Simulation summary

With MS2, we obtain for gamma-germanium(IV) nitride a cell length a of 8.194 Å. Experiment gives it a = 8.213 Å (powder, X-ray diffraction).
With revTPSS, we obtain for Heusler GaHfPd₂ a cell length a of 6.338 Å.